First-principles data

Q: What does DFT (PBEsol) give for YCoGa5 in P4/mmm?
A: The near-Fermi-level density of states (DOS, window half-width ≈ 0.2 eV) is 0.300 states/eV per atom.

Q: What does DFT (r2SCAN) give for NiSi in Pmmn (-3% uniaxial strain along [001]) (remark: without LO-TO splitting)?
A: The maximum zone-center phonon frequency (no LO-TO splitting) is 474 1/cm.
Experimentally, NiSi (Pnma) has a highest zone-centre phonon of 398 cm⁻¹ (film, Raman scattering at room temperature).